Calculated properties

| Compound | Symmetry | Case | Functional | Remark | Result | expt. |
|---|---|---|---|---|---|---|
| chalcopyrite ZnGeP2 | - | with r2SCAN cell and atomic positions | HSE | on the structure from r²SCAN | clamped-ion dielectric permittivity ε(∞) 9.67 | electronic permittivity = 10.07 (chalcopyrite) |
| zircon-type ScPO4 | I41/amd | - | HSE06+D3 | - | calculated smallest direct gap 7.14 eV | - |
| BaV6O11 | P63/mmc | - | r2SCANh | - | calculated smallest direct gap 1.02 eV | - |
| TlAsSe2 | P21/c | - | revPBE | it relaxed far from the starting structure | ΔH_f -0.24 eV per atom | - |
| LiCaAlF6 | P-31c | - | r2SCANh | - | incompressibility 75 GPa | - |
| cubic Hf3N4 | - | - | rev-vdW-DF2 | - | cell volume per atom 10.7 Å^3/atom | volume = 10.75 Å³/atom (diffraction) |
| Ce3Al | P63/mmc | - | BLYP | - | cell length a 6.928 Å; c 5.446 Å | a = 7.05, c = 5.462 Å (α, A3) |
| NbAu2 | P6/mmm | - | DFT-LDA | - | cell length a 4.589 Å; c 2.708 Å | a = 4.63, c = 2.73 Å (diffraction) |
| Sn4As3 | R-3m | - | r²SCAN | - | cell volume per atom 25.4 Å^3/atom | volume = 24.76 Å³/atom (diffraction) |
| B20 RuGe | P213 | - | PBE0 | - | ΔH_f -0.50 eV per atom | - |
| FeOCl | Pmmn | - | r2SCAN+rVV10 | - | isotropic modulus of rigidity 28.1 GPa; E_iso 69.7 GPa; isotropic Poisson's ratio 0.238; elastic stiffness c11 154 GPa; elastic stiffness c12 57.1 GPa; elastic stiffness c13 15.9 GPa | - |
| rutile-type NiF2 | - | - | r2SCAN-L | in its own antiferromagnetic order | net spin moment 0.00 Bohr magnetons per atom | - |